Simulation summary

## TaNiGa in Cmcm, ε_biax = -1% in the (010) plane
DFT-r2SCAN results
longest Ta bond length in the first coordination shell: 2.933 angstrom
out-of-plane strain ε⊥ for the (010) orientation: 1.399 %

## Hf₃Ru₄Zn in R3̄m
PET-OMat-S (machine-learned potential) results
remark: without LO-TO splitting
highest-frequency Γ mode without LO–TO splitting: 194 cm^-1

## Cu₃VSe₂Te₂ in I4̄m2
DFT-PBEsol results
calculated band-gap energy: 0.52 eV

## WMo₈ in I4/mmm
DFT-PBEsol results
mean atomic volume: 15.4 Å³ per atom

## SnO₂ in P3̄m1
rev-vdW-DF2 results
calculated band-gap energy: 1.67 eV
experiment: SnO2 (P42/mnm): band gap 3.6 eV (bulk)

## LiSeAsO in Cm
DFT-PBEsol results
mean atomic volume: 18.3 Å³ per atom

## CuCo₂CrO₄ in C2/m, ε_biax = +1.6% in the (001) plane
PET-OMat-S (machine-learned potential) results
E(ε) − E(0): 4.832 meV per atom
⟨σ∥⟩ (tension positive): 4.712 GPa

## Nb₅Mo₃ in P4/mmm, at p = 5 GPa
DFT-r2SCAN results
relative volume change: -2.242 %

## VPt₃Se₆Te₂ in P3m1
DFT (LDA) results
calculated band-gap energy: 0.00 eV

## pyrite PtN₂
DFT-PBEsol results
remark: doubtful
me*: 0.71 m0

## TiMo2Si3C6 in P3m1
DFT-r2SCAN results
a: 3.153 angstrom
c: 16.12 angstrom
density: 4.740 g/cm3
mean distance to the closest neighbouring atom: 1.934 angstrom

## YGaB₂O₆ in R3̄
DFT-r2SCAN results
me*: 0.66 m0

## AgCuSeO₄ in I4̄
rVV10 results
lowest q = 0 optical phonon frequency ν_opt (minus sign if imaginary): 52.42 cm^-1

## Mo₂PtS₆ in P3̄m1, constrained to the Zr₂PtS₆ lattice
r2SCAN+rVV10 results
electronic DOS in a window of about ±0.2 eV centered on the Fermi energy: 0.538 states/eV per atom

## KMnBiCl6 in P312
DFT-HSE06 results
maximum spin magnetic moment on a single atom: 4.560 μ_B

## perovskite CdTiO₃ in Pnma, +1.6% strain along [001], no Poisson relaxation
EV93 results
median photon energy of the optical transitions: 4.900 eV

## Mg₂Hg₂SSe₃ in P3m1
PET-MAD-S 1.6 (machine-learned potential) results
mean atomic volume: 27.2 Å³ per atom

## Nd₂CuO₄ in I4/mmm
PBEsol+U results
maximum spin magnetic moment on a single atom: 2.781 μ_B
experiment: ordered moment 1.3 μB (for Nd, roughly, at 0.4 K, by neutron scattering, on a single crystal)

## C₆H₁₄O₅ in C2, at p = 1.5 GPa
HSE06+D3(BJ) results
remark: without LO-TO splitting
highest-frequency Γ mode without LO–TO splitting: 3448 cm^-1

## In₃CdBi in P2₁/m
DFT (LDA) results
remark: doubtful: it includes the strain energy of another functional's geometry
E_form: 0.04 eV/atom

## Mg₂Cd₂ZnS₅ in Cm
DFT (LDA) results
calculated band-gap energy: 1.97 eV

## beta-MoGe₂ in I4/mmm, +1.6% strain along [110], no Poisson relaxation
TM results
electronic DOS in a window of about ±0.2 eV centered on the Fermi energy: 0.202 states/eV per atom
average Fermi velocity: 4.100 10⁵ m/s
E(ε) − E(0): 4.054 meV per atom
uniaxial stress (tension positive): 6.092 GPa

## C24H15F6O8BiS8 in P-1
rVV10 results
calculated band-gap energy: 0.33 eV

## ordered Hf₀.₅Ti₀.₅O₂ in P4̄2₁m, ε_biax = -0.5% in the (001) plane
DFT-r2SCAN results
mean atomic volume: 11.3 Å³ per atom

## CdCoO₂ in P4/mmm
DFT-r2SCAN results
mean atomic volume: 11.6 Å³ per atom

## AgLi₂IrH₆ in P3̄m1
SG4 results
lowest q = 0 optical phonon frequency ν_opt (minus sign if imaginary): -192.9 cm^-1
average ε∞: 4.205
polarization-averaged long-wavelength refractive index: 2.051
optical anisotropy Δn (ne − no): 0.230

## VSCl in C2/m, -2.4% uniaxial strain along [010]
r2SCAN-L results
remark: doubtful: the average over energy may be far from the value at the Fermi level itself, and can even change the other way
electronic DOS in a window of about ±0.2 eV centered on the Fermi energy: 0.698 states/eV per atom

## Cu3AgZn2Si2Te8 in C2
DFT-HSE06 results
onset of the high-absorption region (α ≥ 10/μm): 1.867 eV
R at 589 nm: 31.94 %
589 nm refractive index: 3.429
imaginary part of the refractive index at 589 nm: 0.734
193 nm refractive index: 2.002
imaginary part of the refractive index at 193 nm: 2.265

## C6H18Cl4P2Si in P21/c
r2SCAN+rVV10 results
remark: doubtful
me*: 2.37 m0

## BaSrGeAs₂ in P2₁, ε_biax = -0.75% in the (001) plane
DFT-r2SCAN results
me*: 0.51 m0

## Ag₅Te₂Cl in C2/m
DFT-HSE06 results
calculated direct gap Eg,dir: 2.198 eV
reciprocal of the direction-averaged inverse hole effective mass: 0.557 m0

## Co4Ni4N in I4/mmm, +2.4% uniaxial strain along [001]
DFT-PBEsol results
a: 4.953 angstrom
c: 7.369 angstrom
density: 8.902 g/cm3
mean distance to the closest neighbouring atom: 1.988 angstrom
min. Ni–1NN distance: 1.892 angstrom
longest Ni bond length in the first coordination shell: 2.543 angstrom